Task: estimate the hybrid DFT (HSE06) result for AlB3As4 (P-6m2).
Answer: theoretical VBM–CBM gap 0.78 eV

Q: What does DFT (PBE) give for Ta$_2$LuYO$_8$ (P2) (+3% uniaxial strain parallel to [100])?
A: The theoretical VBM–CBM gap is 4.19 eV.

Task: estimate the hybrid DFT (HSE06) result for cubic rubidium cadmium trichloride (fixed CsCdCl$_3$ cell).
Answer: theoretical VBM–CBM gap 2.67 eV

Task: estimate the DFT (PBE) result for AgCa$_2$Ge (Amm2).
Answer: theoretical VBM–CBM gap 0.00 eV

Q: What does DFT (r2SCAN) give for a 2D sheet of NbSTe?
A: The theoretical VBM–CBM gap is 0.00 eV.

Task: estimate the r2SCAN+D4 result for In$_2$PI (P3m1) (under biaxial strain of +1.6% in the (0001) plane).
Answer: theoretical VBM–CBM gap 0.00 eV

Q: What does r2SCAN+rVV10 give for BaHfFe$_2$Si$_2$ (P4mm) ((100) in-plane biaxial strain of +1.6%)?
A: The theoretical VBM–CBM gap is 0.00 eV.

Task: estimate the DFT (r2SCAN) result for PtCu (P4/mmm) (shear strain of +2.25% between the [100] and [001] directions).
Answer: theoretical VBM–CBM gap 0.00 eV

Q: What does DFT (PBE) give for SnGe$_2$C (P$\bar{6}$m2)?
A: The theoretical VBM–CBM gap is 0.00 eV.

Q: What does DFT-LDA give for SnTe$_2$ (tin ditelluride) (P$\bar{3}$m1)?
A: The theoretical VBM–CBM gap is 0.00 eV.

Q: What does PBE0 give for Zn2PCl (P3m1)?
A: The theoretical VBM–CBM gap is 0.98 eV.

Task: estimate the PBE0@PBE result for Zr$_2$N$_2$O (P2$_1$/m).
Answer: theoretical VBM–CBM gap 2.85 eV

Task: estimate the DFT (PBEsol) result for SnMo$_2$TiS$_8$ (C2/m) (+0.75% uniaxial strain parallel to [100]).
Answer: theoretical VBM–CBM gap 0.00 eV

Task: estimate the HSE06@PBE result for Hf$_2$Ba$_2$O$_5$S (I4/mmm).
Answer: theoretical VBM–CBM gap 3.46 eV

Q: What does DFT-LDA give for CdHgS2 (P3m1) (-1% uniaxial strain along [11-20])?
A: The theoretical VBM–CBM gap is 0.17 eV.

Task: estimate the DFT (r2SCAN) result for Sc$_2$GeHfO$_7$ (Cm) (under biaxial strain of +2% in the (001) plane).
Answer: theoretical VBM–CBM gap 4.92 eV

Task: estimate the PBE0 result for HfTiO4 (Cm).
Answer: theoretical VBM–CBM gap 5.47 eV
When HfTiO4 (orthorhombic, Pbcn) is measured, the optical gap is 3.42 eV (nanostructure, nanocrystalline sputtered film, allowed indirect transition, optical transmission).

Q: What does DFT (PBEsol) give for TiZrN$_2$ (C2/m) (-3% uniaxial strain parallel to [001])?
A: The theoretical VBM–CBM gap is 0.00 eV.

Q: What does HSE06@PBE give for KCsHCl (P4mm)?
A: The theoretical VBM–CBM gap is 3.94 eV.

Task: estimate the RPBE result for NbNO (I4$_1$md) (external pressure of 8 GPa).
Answer: theoretical VBM–CBM gap 1.10 eV
In experiments on NbNO (P21/c), the band gap is 2.1 eV (film).

Q: What does SCAN give for TaPbO$_3$ (Pm$\bar{3}$m)?
A: The theoretical VBM–CBM gap is 0.00 eV.

Q: What does HSE06@PBE give for AlB$_7$N$_8$ (P$\bar{6}$m2) (external pressure of 2 GPa)?
A: The theoretical VBM–CBM gap is 3.85 eV.

Task: estimate the DFT (r2SCAN) result for CdTaSe$_2$ (P$\bar{6}$m2).
Answer: theoretical VBM–CBM gap 0.00 eV

Q: What does DFT (PBEsol) give for NbHfCo$_4$Si$_4$ (Cmmm) (under biaxial strain of +2.4% in the (010) plane)?
A: The theoretical VBM–CBM gap is 0.00 eV.

Q: What does B3LYP give for K2ClBr (P4/mmm) (at 1.5 GPa)?
A: The theoretical VBM–CBM gap is 6.38 eV.

Q: What does DFT (PBEsol) give for Sn4S5SeTe2 (Cm)?
A: The theoretical VBM–CBM gap is 0.00 eV.

Task: estimate the HSE06@PBE result for CdGe$_2$I$_6$ (P$\bar{3}$m1) (shear strain of +0.75% between the [11$\bar{2}$0] and [1$\bar{1}$00] directions).
Answer: theoretical VBM–CBM gap 2.50 eV

Q: What does WC give for cubic perovskite calcium tin oxide?
A: The theoretical VBM–CBM gap is 1.25 eV.
When CaSnO3 (Pnma) is measured, the band gap is 4.6 eV (powder, diffuse reflectance).

Q: What does PBE+D3(BJ) give for Au$_2$In$_2$O$_3$S$_3$ (C2) (under biaxial strain of +2% in the (100) plane)?
A: The theoretical VBM–CBM gap is 0.26 eV.

Task: estimate the r2SCAN+D3(BJ) result for α-gallia (R$\bar{3}$c).
Answer: theoretical VBM–CBM gap 3.43 eV
Measurements on it find a band gap of 5.1 eV (α, corundum).

Task: estimate the DFT-LDA result for TiTa2Si6 (C222) (-1% uniaxial strain along [010]).
Answer: theoretical VBM–CBM gap 0.00 eV

Task: estimate the DFT (r2SCAN) result for ZnSiN$_2$ (zinc silicon nitride) (R3m).
Answer: theoretical VBM–CBM gap 1.08 eV